Simulation summary

* monoclinic W$_6$ReMo (#10), 2 + 2 superlattice: PW91 density of states within about 0.4 eV of the Fermi level 0.622 states/eV per atom
* monoclinic TaSb$_2$ (tantalum diantimonide) (#12): r2SCAN+rVV10 density of states within about 0.4 eV of the Fermi level 0.166 states/eV per atom
* cubic Zr$_4$H$_7$O (#215): AM05 (remark: doubtful) density of states within about 0.4 eV of the Fermi level 0.295 states/eV per atom
* cubic Mg$_2$LiAu (#225), 1 + 1 superlattice: PBE+D4 density of states within about 0.4 eV of the Fermi level 0.324 states/eV per atom
* orthorhombic La$_2$MnCoSiGe (#25), 1 + 1 superlattice: BLYP (remark: doubtful: the average over energy may be far from the value at the Fermi level itself, and can even change the other way) density of states within about 0.4 eV of the Fermi level 0.856 states/eV per atom, spin polarisation near the Fermi level -19.12 %
* hexagonal SrGe$_2$ (strontium digermanide) (#191): DFT-r2SCAN density of states within about 0.4 eV of the Fermi level 0.409 states/eV per atom
* tetragonal Nb$_2$CN (#129): DFT-PBE density of states within about 0.4 eV of the Fermi level 0.409 states/eV per atom
* hexagonal PdGe (palladium monogermanide) (#194): DFT-PBE density of states within about 0.4 eV of the Fermi level 0.454 states/eV per atom
* monoclinic HfZrTi$_2$Si$_2$Ge$_2$ (#6), 2 + 2 superlattice: DFT-PBE density of states within about 0.4 eV of the Fermi level 0.385 states/eV per atom
* tetragonal HgAs$_2$ (#98): LAK density of states within about 0.4 eV of the Fermi level 0.140 states/eV per atom
* BiFeO3 (R3c): WC (remark: not the ground state) density of states within about 0.4 eV of the Fermi level 0.617 states/eV per atom, spin polarisation near the Fermi level -59.03 %, largest spin moment on one atom 2.681 μB [measured: ordered moment 3.75 μB (R3c, for Fe)]
* tetragonal NiRuSi$_4$ (#123), 1 + 1 superlattice: DFT-PBEsol density of states within about 0.4 eV of the Fermi level 0.350 states/eV per atom
* Co (Fm-3m): DFT-r2SCAN density of states within about 0.4 eV of the Fermi level 0.727 states/eV per atom, spin polarisation near the Fermi level -65.29 %, largest spin moment on one atom 1.907 μB [measured: Co (cubic close-packed (fcc), nanocrystalline, Fm-3m): ordered moment 1.8 μB (film, 21.6 nm, for Co, 300 K, SQUID magnetometry)]
* monoclinic Nb$_2$Mo$_4$IrPt (#6): DFT (LDA) density of states within about 0.4 eV of the Fermi level 1.040 states/eV per atom
* hexagonal NbMoSe$_2$S$_2$ (#187), 4 + 4 superlattice: PBE+D3(BJ) density of states within about 0.4 eV of the Fermi level 0.393 states/eV per atom
* PdPtTe2 (P21/m): DFT (LDA) density of states within about 0.4 eV of the Fermi level 0.490 states/eV per atom
* triclinic CoCuAs$_2$P$_2$ (#2), 2 + 2 superlattice: DFT-PBE density of states within about 0.4 eV of the Fermi level 0.324 states/eV per atom
* hexagonal Ta$_3$CN$_2$ (#187): DFT-PBEsol density of states within about 0.4 eV of the Fermi level 0.381 states/eV per atom
* fcc iridium: DFT-r2SCAN density of states within about 0.4 eV of the Fermi level 0.910 states/eV per atom, Drude plasma energy (mean over directions) 10.70 eV, resistivity times mean free path, ρλ (mean over directions) 3.737 10⁻¹⁶ Ω m² [measured: Ir (Fm-3m): product of resistivity and mean free path 3.8 10⁻¹⁶ Ω m² (film, 295 K, by Fuchs' model, Fuchs-Sondheimer fit of resistivity against thickness)]
* orthorhombic TaWCN (#25): DFT (LDA) density of states within about 0.4 eV of the Fermi level 0.126 states/eV per atom
* tetragonal BaSrTaSnO$_6$ (#123), 2 + 2 superlattice: DFT-PBEsol density of states within about 0.4 eV of the Fermi level 0.217 states/eV per atom
* Ti2GaC MAX phase (P63/mmc): DFT-PBE density of states within about 0.4 eV of the Fermi level 0.377 states/eV per atom
* trigonal Co$_2$PdPtNi$_2$ (#156), 2 + 2 superlattice: DFT-r2SCAN density of states within about 0.4 eV of the Fermi level 0.991 states/eV per atom, spin polarisation near the Fermi level -70.95 %, largest spin moment on one atom 2.116 μB
* tetragonal Zr$_2$Ta$_2$C$_2$PN (#123), 1 + 1 superlattice: optB88-vdW density of states within about 0.4 eV of the Fermi level 0.350 states/eV per atom